orthorhombic B$_4$V$_3$ (space group Immm) by r2SCAN → bulk modulus 292 GPa
VNiP (space group Pnma) by r2SCAN → bulk modulus 181 GPa
GaTe (space group Cmc21) by r²SCAN+D4 → bulk modulus 22 GPa; vs experiment: GaTe (C2/m): bulk modulus = 36.1 GPa (high-pressure diffraction)
cubic Cu$_6$LiO$_8$ (space group Fm$\bar{3}$m) by r2SCAN → bulk modulus 141 GPa
trigonal RbS$_3$Zr$_2$ (space group P$\bar{3}$m1) by r2SCAN → bulk modulus 74 GPa
delafossite-type CuN$_2$Ta by r2SCAN → bulk modulus 220 GPa
tetragonal AlB$_{17}$Mg$_{12}$O$_{39}$ (space group I$\bar{4}$) by r2SCAN → bulk modulus 171 GPa
hexagonal Co$_2$Sc (space group P6$_3$/mmc), spin-unpolarized by r2SCAN → bulk modulus 176 GPa
γ-AlHO$_2$ (space group Cmc2$_1$) by r²SCAN+rVV10 → bulk modulus 118 GPa; vs experiment: AlHO2 (phase not stated): bulk modulus = 134 GPa
Co2Ni3P3 (space group I4/mmm) by r2SCAN → bulk modulus 188 GPa
trigonal Ag$_4$S$_6$SnZr (space group P3) by r2SCAN → bulk modulus 70 GPa
Ti25Mo5N29 (space group P4/m) by r2SCAN → bulk modulus 300 GPa
orthorhombic CuInS$_3$Ti (space group Cmcm) by r2SCAN → bulk modulus 42 GPa
triclinic Al$_3$Ge$_2$K$_6$LiO$_{12}$ (space group P1) by r2SCAN → bulk modulus 64 GPa
Zr6CN5 (space group C2/m) by r2SCAN → bulk modulus 255 GPa
triclinic MoO$_4$Zn (space group P$\bar{1}$) by r2SCAN → bulk modulus 73 GPa
orthorhombic CuK$_2$NbSe$_4$ (space group Fddd) by r²SCAN+rVV10 → bulk modulus 23 GPa
orthorhombic Se$_{13}$Ta$_{10}$Te$_5$ (space group Cmc2$_1$) by r²SCAN+rVV10 → bulk modulus 64 GPa
orthorhombic AlNTa$_3$ (space group Cmcm) by r2SCAN → bulk modulus 233 GPa
YRhO3 (space group Pnma) by r2SCAN → bulk modulus 206 GPa
RaMn4FeGe2Sb (space group P4/mmm) by r2SCAN → bulk modulus 60 GPa
tetragonal La$_2$O$_2$Tl (space group I4/mmm) by PBEsol → bulk modulus 55 GPa
orthorhombic Br$_4$GeRb$_2$ (space group Pnma) by r2SCAN → bulk modulus 12 GPa
Li6Bi7Te14 (space group R-3) by r²SCAN+rVV10 → bulk modulus 32 GPa
Y5Al3C4 (space group P4/mbm) by r2SCAN → bulk modulus 108 GPa
monoclinic Pd$_3$Te$_4$ (space group C2/m) by r2SCAN → bulk modulus 78 GPa
β-O$_2$Pt by r2SCAN → bulk modulus 237 GPa; vs experiment: O2Pt (Pa-3): bulk modulus = 314 GPa
monoclinic AgNi$_2$O$_4$ (space group P2/m) by r2SCAN → bulk modulus 86 GPa
triclinic Mn$_8$O$_{29}$Sr$_{16}$ (space group P1) by r²SCAN+U → bulk modulus 114 GPa
monoclinic Mg$_2$Te$_3$Zn (space group Cc) by r²SCAN+rVV10 → bulk modulus 43 GPa
cubic OsTa$_3$ (space group Pm$\bar{3}$n) by r2SCAN → bulk modulus 262 GPa
tetragonal PbS$_8$Sr$_7$ (space group P4/mmm) by r²SCAN+rVV10 → bulk modulus 55 GPa